First-principles data

Within DFT-LDA, ThNi2Si2 (space group #139) (compare: structure) is found to have a volume in the local-density approximation of 15.15 Å^3/atom and a LDA formation energy of -0.908 eV/atom. Experimentally, it has a volume of 15.87 Å³/atom (diffraction). Within r²SCAN, Ba2BiAlO6 (space group #225) is found to have an electron effective mass of 0.17 mₑ. Within r²SCAN, CuSe (space group #187) is found to have an E_f of -0.2 eV/atom. In the lab, CuSe (α, P63/mmc) shows a formation enthalpy of -39.5 kJ/mol (298 K). Within isotropic Eliashberg theory in PBEsol, CuAs (space group #194) is found to have a superconducting transition temperature from isotropic Eliashberg theory of 3.5 K. Within r2SCAN+rVV10, CrTeCl (space group I41md) is found to have an electron density-of-states effective mass of 1.33 mₑ, an electron effective mass in the lightest direction of 0.83 mₑ, an electron effective mass in the heaviest direction of 0.93 mₑ, an interband spacing to the next-higher band at the electron band edge of 0.04 eV, a hole DOS mass of 1.55 mₑ and a hole effective mass in the lightest direction of 1.29 mₑ. Pb2HgBr6 (space group #12) was studied in optB86b-vdW, where its mass per unit volume equals 6.03 g/cm³ and its energy relative to competing phases equals 33 meV/atom. Within r2SCAN with spin-orbit coupling, Li2LaSbSe4 (space group #5) is found to have a valley splitting at the valence band maximum (r2SCAN) of 0.000 meV. TbNi2P2 (space group I4/mmm) was studied in a learned potential, Reuss's bound at 300 K, on a structure that the potential relaxed and DFT didn't, where its MLFF Reuss bound on the bulk modulus at T = 300 K equals 150.3 GPa. Within HSE, BiAlF6 (space group Fm-3m) is found to have a calculated bandgap of 7.1 eV. ScAgH (space group #129) was studied in r²SCAN, where its magnetic moment equals 0.0 Bohr magnetons per atom. Ca2PdBr6 (space group #12) was studied in r2SCAN+rVV10, where its atomic volume equals 30 Å^3/atom. Li2PdBi (space group #216) was studied in r²SCAN, where its lowest principal plasma energy equals 5.87 eV, its fraction of incident solar radiation absorbed by a flat surface equals 40 %, its localised surface plasmon Q factor (−ε1/ε2) for 633 nm light equals 0.65, its spectral reflectance at 633 nm equals 38 % and its T_vis (daylight, 10 nm thick film) equals 78 %. Within r²SCAN, Fr2PoO3 (space group #2) is found to have a mass per unit volume of 7.35 g/cm³ and an energy relative to competing phases of 40 meV/atom. Within r²SCAN, BaZnGeSe4 (space group #23) is found to have a mass per unit volume of 4.80 g/cm³, an energy relative to competing phases of 8 meV/atom and a cohesive energy of 3.62 eV/atom. As measured, BaZnGeSe4 (orthorhombic, Ama2) has a density of 4.897 g/cm³ (from X-ray cell). Within r²SCAN, Ra2RhH4 (space group #139) is found to have a bulk resistivity at room temperature of 19 uOhm cm. Within r2SCAN+rVV10, LiTlTe (space group #129) is found to have a mass per unit volume of 6.66 g/cm³, an energy relative to competing phases of 29 meV/atom and a cohesive energy of 2.89 eV/atom. In3P2SBr (space group #31) was studied in r2SCAN+rVV10 (remark: or more), where its largest principal effective mass of holes equals 50 mₑ. MnCrO4 (space group #65) was studied in r²SCAN, where its magnetic moment equals 0.0 Bohr magnetons per atom. As measured, Mn0.5Cr0.5O2 (alloy, orthorhombically distorted rutile, CaCl2 type, Pnnm) has a saturation moment per atom of 0.107 μB. MgCu2Si2 (space group #139) was studied in r²SCAN, where its ρph(300 K) along the best-conducting direction (r2SCAN) equals 9.39 uOhm cm, its ρ_max/ρ_min over crystal directions in r2SCAN equals 1.09, its phonon-limited resistivity at 77 K from the Ziman formula (r2SCAN) equals 1.48 uOhm cm, its r2SCAN phonon-limited TCR at 300 K equals 0.38 % per K, its Drude momentum relaxation time at T = 300 K calculated with r²SCAN equals 11.8 fs and its Drude plasma frequency calculated with r2SCAN equals 6.46 eV. TlCu2Te2 (space group #139) was studied in r2SCAN, from the optical spectrum, where its Drude plasma energy ħω_p equals 3.37 eV. LaNi5H4 (space group P3m1) was studied in r²SCAN, where its magnetic moment equals 0.0 Bohr magnetons per atom. Within r²SCAN, Li3Cu2Be (space group #12) is found to have a magnetic moment of 0.0 Bohr magnetons per atom. Within r²SCAN, Ca2ScTaO6 (space group #146) is found to have an E_f of -3.5 eV/atom. Within phonons alone in r2SCAN, at 300 K, Pd5Tl3Se2 (space group I4/mmm) is found to have an electron MFP at 300 K from r²SCAN of 6.5 nm.